Computed values

Pt<sub>2</sub>Cs<sub>3</sub>FrH<sub>4</sub> (Amm2) was studied in PBEsol, where its mean clamped-ion dielectric constant equals 5.296 and its polarization-averaged long-wavelength refractive index equals 2.301. Sr2Cd2SiGe (P4mm) was studied in PET-MAD-S 1.6 (machine-learned potential), where its heat of formation equals -0.5 eV/atom. Within LDA, Zn<sub>2</sub>HgCd<sub>3</sub>Te<sub>6</sub> (Cm) is found to have a heat of formation of -0.3 eV/atom. Within MACE-MPA-0 (machine-learned potential), Cs4Cu3Ag (Pmm2) is found to have a heat of formation of 0.3 eV/atom. Within rVV10, LuBr<sub>2</sub>Cl (P1) is found to have a lowest optical phonon frequency at Γ (imaginary shown as negative) of 48.73 cm^-1. Within HSE06, K2Li2PbO4 (C2/m) is found to have a calculated direct band gap of 3.281 eV. In<sub>4</sub>PAsSb<sub>2</sub> (P3m1) was studied in PET-OMat-S (machine-learned potential) (remark: without LO-TO splitting), where its highest Γ-point phonon frequency equals 281 cm^-1. ZrScN (P3m1) was studied in HSE06, where its lowest optical phonon frequency at Γ (imaginary shown as negative) equals 192.4 cm^-1. Al<sub>2</sub>CuW (P4/mmm) was studied in PBEsol (remark: without LO-TO splitting), where its highest Γ-point phonon frequency equals 375 cm^-1. Within PBEsol, Ag<sub>3</sub>Ru (P-6m2) is found to have a lowest optical phonon frequency at Γ (imaginary shown as negative) of 51.93 cm^-1. In<sub>4</sub>CuNi<sub>2</sub> (I4/mmm) was studied in r²SCAN (remark: doubtful), where its DOS near E<sub>F</sub> (about ±0.2 eV) equals 0.366 states/eV per atom. Within BEEF-vdW, AlZrHf (P6<sub>3</sub>/mmc) is found to have a heat of formation of -0.3 eV/atom. Within r²SCAN, LiPF<sub>6</sub> (Fm-3m) is found to have a mean atomic volume of 12 Å^3/atom. Within rVV10, Pt<sub>2</sub>SnS<sub>2</sub>Se<sub>4</sub> (C2) is found to have a mean atomic volume of 23 Å^3/atom. Within r²SCAN, Sr2SeH2 (I4/mmm) (+6.75% shear strain between [110] and [001]) is found to have a mean NN distance of 2.583 angstrom, a minimum first-shell distance around Se of 3.168 angstrom and a longest Se bond length in the first coordination shell of 3.482 angstrom. Within PBEsol, CoZrSi<sub>2</sub> (R-3m) is found to have a DOS near E<sub>F</sub> (about ±0.2 eV) of 0.561 states/eV per atom, an average band velocity magnitude at E<sub>F</sub> of 4.154 10⁵ m/s, a Voigt–Reuss–Hill shear modulus of 99.02 GPa, a VRH Young's modulus of 250.0 GPa, a second-order elastic constant C<sub>11</sub> of 347.2 GPa and a second-order elastic constant C<sub>12</sub> of 125.4 GPa. TiPdGe (P-62m) was studied in MS2, where its DOS near E<sub>F</sub> (about ±0.2 eV) equals 0.483 states/eV per atom. chalcopyrite ZnSnAs2 (I-42d) was studied in HSE12s+SOC, where its calculated VBM–CBM gap equals 0.7 eV. Experiment gives it a band gap of 0.73 eV (chalcopyrite, 300 K). Within r2SCAN0, Si (Ia-3) (at 6 GPa) is found to have a mean atomic volume of 17 Å^3/atom. In the lab, Si (Ia-3) at ambient pressure shows a volume of 18.26 Å³/atom (diffraction). Within optPBE-vdW, InCuMgTe<sub>3</sub> (Cm) (remark: doubtful: it includes the strain energy of another functional's geometry) is found to have a heat of formation of -0.5 eV/atom. Within PBEsol+DMFT, ZrTiSnSe6 (P3m1) is found to have a largest lasting magnetic moment of any d shell in the paramagnetic regime of 0.048 μB and a largest instantaneous d-shell magnetic moment of 1.439 μB. RuMo<sub>2</sub>Ti<sub>2</sub> (I4/mmm) was studied in PET-OMat-S (machine-learned potential), where its bulk modulus B equals 202 GPa. WGe<sub>2</sub> (I4/mmm) was studied in PET-OMat-S (machine-learned potential), where its lowest optical phonon frequency at Γ (imaginary shown as negative) equals 154.7 cm^-1. Zn<sub>2</sub>LiNaK<sub>2</sub>Te<sub>4</sub> (C222) was studied in PBEsol, where its lowest optical phonon frequency at Γ (imaginary shown as negative) equals 49.85 cm^-1, its mean clamped-ion dielectric constant equals 6.471 and its polarization-averaged long-wavelength refractive index equals 2.544.